With r²SCAN+rVV10, we obtain for Ge-site Co (Co_Ge) in stannite Cu2HgGeS4 (1 in every 5 substituted) a total spin magnetic moment of the cell of 1 μB and a highest spin moment of any atom of 1.946 μB.
Calculations on Pt5Al (space group P4/mmm, #123) with r2SCAN yield an a-axis length of 2.795 angstrom and a lattice constant c of 11.47 angstrom.
Calculations on RhBiS2 (space group R-3m) with HISS yield a mean density of states in a window of roughly ±0.4 eV centred on E_F of 0.117 states/eV per atom, a polycrystalline shear modulus in the Voigt-Reuss-Hill approximation of 27.51 GPa, a polycrystalline Young's modulus (Hill) of 75.71 GPa, a c11 of 156.5 GPa, a c12 of 76.00 GPa and a c13 of 53.34 GPa.
Calculations on a (11-20) slab of MnPtAl (space group P6_3/mmc, #194) (4.3 Å thick layer) with r2SCAN yield a mean density of states in a window of roughly ±0.2 eV centred on E_F of 0.666 states/eV per atom, a spin polarisation in the vicinity of the Fermi level of -29.97 % and a highest spin moment of any atom of 4.017 μB.
With LDA, we obtain for a slab cut parallel to the (101) plane of Sr2BiF2 (around 8 Å in thickness, indices relative to the ordered structure's axes) a calculated VBM–CBM gap of 0.00 eV.
With PBEsol, we obtain for a (010) slab of TiAu9 (space group C2/m, #12) (8.0 Å thick layer) a calculated VBM–CBM gap of 0.00 eV.
Calculations on Ag-site Au (Au_Ag) (next to 3 Ga and 6 Sc) in ScAgGa (space group P31m, #157) (1 in every 9 substituted) with PBEsol yield a ΔE_sub of -1.09 eV.
With PBEsol, we obtain for a neutral Au vacancy (V_Au) (site 4 of 4) in Au4InSi (space group P-1, #2) (36-atom supercell) a greatest distance moved by any host atom of 0.774 angstrom.
With r2SCAN, we obtain for a neutral Li-on-Cd antisite (next to 6 Li, 3 P and 1 Sb) in Li2Cd2PSb (space group R3m) (24-atom cell) an average nearest-neighbor outward relaxation at the defect site of -0.057 angstrom and a greatest distance moved by any host atom of 0.103 angstrom.
With r2SCAN, we obtain for the (001) surface of SnGeO4 (space group C2/m) (14.8 Å film) an E_vac − E_VBM of 8.63 eV.
With PBEsol, we obtain for a slab cut parallel to the (100) plane of Fe3Ir8 (≈8-Å-thick layer, film plane {510} in the underlying cubic frame, outermost Ir exchanged for Rh) a mean distance to the closest neighbouring atom of 2.564 angstrom, a geometric thickness (center to center of the outermost atoms) of 7.486 angstrom and a substituent–host NN distance in the slab of 2.559 angstrom.
With sX-LDA, we obtain for the (11-20) surface of Ca3SeC3 (space group P-6m2) (4.0 Å film) a CBM depth below vacuum of 2.25 eV.
Calculations on a neutral Se vacancy (next to 3 Cd and 3 Mg) in MgCd2Sn2Se5 (space group Cm) (30-atom cell, from the pure elements) with PBEsol (remark: doubtful: it relaxed to a cell whose proportions differ from the given one's by over 8%) yield a ΔE_f of 2.56 eV.
Calculations on Sc3Sn (space group Pm-3m, #221) with BLYP yield an atomic volume of 23.7 Å³/atom.
Calculations on NaCrSe2 (space group R3m) with rMS-RPBEl yield a calculated VBM–CBM gap of 0.97 eV.
With PBEsol, we obtain for Cd3Zn2Se2Te3 (space group R3m) a calculated VBM–CBM gap of 0.32 eV.
With HSE06, we obtain for the (100) surface of Zn2SnSiAs4 (space group I-42m) (8.5 Å film) a calculated direct band gap of 0.655 eV.
With PBEsol, we obtain for a (100) slab of Y2Pd2Cu3 (space group C2/m, #12) (13.3 Å thick layer) a mean density of states in a window of roughly ±0.2 eV centred on E_F of 0.516 states/eV per atom.
Calculations on O-site Ge (Ge_O) (site 3 of 4) in TaVO5 (space group Pnma, #62) (1 in every 20 substituted) with HSE06 yield a calculated largest gap near E_F of 1.486 eV, a calculated energy separation between the highest filled and lowest empty states of 1.486 eV and a total spin magnetic moment of the cell of 2 μB.
Calculations on La2NiGa10 (space group I4/mmm, #139) with HSE06 yield a mean density of states in a window of roughly ±0.4 eV centred on E_F of 0.185 states/eV per atom.
With r2SCAN, we obtain for Mo-site Ta (Ta_Mo) in molybdenum monophosphide (MoP) (space group P3m1, #156) (1 in every 18 substituted) a mean density of states in a window of roughly ±0.4 eV centred on E_F of 0.404 states/eV per atom.
Calculations on a (100) slab of Ca2CrN3 (space group P-1, #2) (14.1 Å thick layer) with TASK yield a CBM depth below vacuum of 0.92 eV.
With optB88-vdW, we obtain for a sheet of TaWReS6 (space group Cm) (3 layers) (remark: doubtful) a CBM depth below vacuum of 4.64 eV.
Calculations on ScZrRuCo (space group F-43m, #216) with r2SCAN yield an a-axis length of 6.372 angstrom, a density of 7.602 g/cm³, a mean distance to the closest neighbouring atom of 2.759 angstrom and a shortest interatomic distance d_min of 2.759 angstrom.
With HSE06, we obtain for Ru-site Fe (Fe_Ru) (site 3 of 3) in MgY6Ru5 (space group C2/m, #12) (1 in every 10 substituted) (remark: doubtful: it includes the strain energy of another functional's geometry) a ΔE_sub of 0.86 eV.
With r2SCAN, we obtain for a (010) slab of Sc2Ni2Si (space group C2/c, #15) (10.0 Å thick layer) a surface energy γ of 1.78 J/m^2.
Calculations on the (10-10) surface of NaN3 (space group R-3m) (6.3 Å film) with HSE06 yield a surface energy γ of 0.33 J/m^2.
With PBEsol, we obtain for Pb substituting for P in ZrP2S6 (space group P42/m) (1 in 8) a total spin magnetic moment of the cell of 1 μB and a highest spin moment of any atom of 0.317 μB.
Calculations on Ir-site Mn (Mn_Ir) in Mg2IrAl3 (space group R-3m, #166) (1 in every 8 substituted) with r2SCAN yield a mean density of states in a window of roughly ±0.4 eV centred on E_F of 0.347 states/eV per atom, a spin polarisation in the vicinity of the Fermi level of -0.97 %, a total spin magnetic moment of the cell of 2.985 μB and a highest spin moment of any atom of 3.257 μB.
With HSE06, we obtain for Li3Hg2In3S8 (space group P-4) a calculated VBM–CBM gap of 2.36 eV.
With r2SCAN, we obtain for a (010) slab of FeSeS (space group P2_1/c, #14) (11.0 Å thick layer) an E_vac − E_VBM of 5.13 eV.
Calculations on MgMnGe (space group P4/nmm, #129) with PBEsol yield an atomic volume of 15.8 Å³/atom. Experiment gives it a volume of 17.14 Å³/atom (diffraction).